Computed values

crystal  space group  case  method  remark  result  measured
In2ScAl2N5  R3m, rhombohedral  -  rVV10  -  hole eff. mass (directional harmonic avg.) 0.621 m_0  -
Ca6BiSbN2  Fm-3m, cubic  -  DFT (LDA)  doubtful: the gap is so narrow that the bands may be inverted  electron effective mass m* 0.09 m_0  -
orthorhombic Sb2Se3  -  (100) plane strained biaxially by -1.5%  r2SCAN+D3(BJ)  -  V/N 27.2 Å3/atom  unstrained Sb2Se3 (Pnma): volume = 27.09 Å³/atom (diffraction)
Ga3Al2InN3P3  P31m, trigonal  ε_biax = +3% in the (11-20) plane, all other strains zero  PET-MAD-S 1.6 (machine-learned potential)  -  energy relative to the unstrained structure 23.74 meV/atom; average of the two in-plane principal stresses (tension taken as positive) 7.404 GPa  -
NaZnHI2  Pmmm, orthorhombic  -  HSE06@PBE  -  computed band gap 1.19 eV  -
NbSi5C3Ge3  P3m1, trigonal  -  PET-OMAD-S (machine-learned potential)  -  lowest optical-branch frequency at the BZ center (negative for an imaginary mode) -40.20 cm-1  -
ZrTi6N7  C2/m  -  SevenNet-l3i5 (machine-learned potential)  -  compression modulus 283 GPa  -
TiZrN2  P-6m2, hexagonal  (10-10) plane strained biaxially by +1%  PET-OMat-S (machine-learned potential)  -  energy relative to the unstrained structure 3.626 meV/atom; average of the two in-plane principal stresses (tension taken as positive) 5.263 GPa  -
Pb3ZrNb2O9  P4/mmm, tetragonal  (001) plane strained biaxially by -1%  DFT-r2SCAN  -  relative change in the (001) interplanar spacing 0.666 %  -
Hf2WMoN4  C2/m, monoclinic  -  DFT-r2SCAN  -  density of electronic states g(E) within roughly 0.2 eV on either side of the Fermi level 0.239 states/eV per atom  -
ZrTi3O8  Cmmm, orthorhombic  -  r2SCAN+rVV10  -  computed lowest direct bandgap 2.381 eV  -
NbAs  I4_1md, tetragonal  +2.4% [001] uniaxial strain  SevenNet-l3i5 (machine-learned potential)  -  energy relative to the unstrained structure 3.538 meV/atom; uniaxial tensile stress (negative in compression) 2.615 GPa  -
Ga4Al2P5Sb  Pm, monoclinic  -  PET-MAD-S 1.6 (machine-learned potential)  without LO-TO splitting  highest Γ-point phonon frequency 443 cm-1  -
V2WMoS8  P-6m2  +2% uniaxial strain along [1-100], other dimensions held  PBE+D3(BJ)  -  net magnetization 0.13 Bohr magnetons per atom  -
WMo3N4  P-3m1, trigonal  -  DFT-PBE  -  V/N 10.1 Å3/atom  -
NbW2MoSe8  Pmm2, orthorhombic  (010) plane strained biaxially by +1.5%  r2SCAN+D3(BJ)  -  a 3.392 Å; b 12.84 Å; unit-cell parameter c 5.874 Å; mass density 7.711 g/cm^3; ⟨d_NN⟩ 2.545 Å; shortest W–neighbor distance in the first coordination shell 2.532 Å  -
WMo3Te8  Pmm2, orthorhombic  -  r2SCAN+rVV10  -  V/N 25.8 Å3/atom  -
HfZr3O8  Pmm2, orthorhombic  +1.2% [001] uniaxial strain  PET-OMAD-S+D3(BJ) (machine-learned potential)  -  V/N 10.9 Å3/atom  -
NbFe2Al  Fm-3m, cubic  in the unit cell of VFe2Al  DFT-PBE  -  compression modulus 328 GPa  -
InGaSTe2  -  two-dimensional structure, in the unit cell of InSbSTe2  HSEsol  -  computed band gap 0.00 eV  -
pilsenite (Bi4Te3)  -  -  PBE+D3(BJ)  -  a 4.445 Å; unit-cell parameter c 41.56 Å; mass density 8.539 g/cm^3; ⟨d_NN⟩ 3.101 Å  a = 4.446, c = 41.94 Å (pilsenite, X-ray diffraction), density = 8.45 g/cm³ (pilsenite)
InSnBr3  Pnma  -  DFT-PBEsol  -  mass density 4.974 g/cm^3; ⟨d_NN⟩ 2.940 Å; a 9.144 Å; b 4.375 Å; unit-cell parameter c 15.79 Å; average distance from the Sn site to its 6 nearest neighbors 2.978 Å  -
TiNbGe4  F222, orthorhombic  at 10 gigapascals  SCAN  -  V/N 14.9 Å3/atom  -
PdNi3Ge2Si2  Pm, monoclinic  (001) plane strained biaxially by -1%  PET-MAD-S 1.6 (machine-learned potential)  -  energy relative to the unstrained structure 1.939 meV/atom; average of the two in-plane principal stresses (tension taken as positive) -2.271 GPa  -
Na2MgGeO4  C2/m, monoclinic  (001) plane strained biaxially by +3%  DFT-PBE  -  computed band gap 2.60 eV  -
MnFeTe2  P-3m1, trigonal  -  DFT-PBE  -  net magnetization 1.25 Bohr magnetons per atom  -
In2GaAl3P6  P-4m2, tetragonal  (110) plane strained biaxially by -1%  optB88-vdW  -  computed band gap 1.54 eV  -
Ga4Sn3Ge  I-42m, tetragonal  -  PET-OMAD-S (machine-learned potential)  without LO-TO splitting  highest Γ-point phonon frequency 187 cm-1  -
ZrNBr  -  sheet, -1% biaxial strain in its plane  HSE06@PBE  -  ionisation energy 6.92 eV  -
SiO2  P6222  -  revPBE  doubtful: it includes the strain energy of another functional's geometry  relative total energy (P6522 phase taken as zero) 11.35 meV/atom  -
RbPbI2Br  Pmmm, orthorhombic  at 1.5 gigapascals  DFT-r2SCAN  -  longest Pb–neighbour distance in the first coordination sphere 3.202 Å; ΔV/V_0 -7.785 %  -
NbTeSe  -  sheet  r2SCAN+rVV10  -  electron work function 5.35 eV  -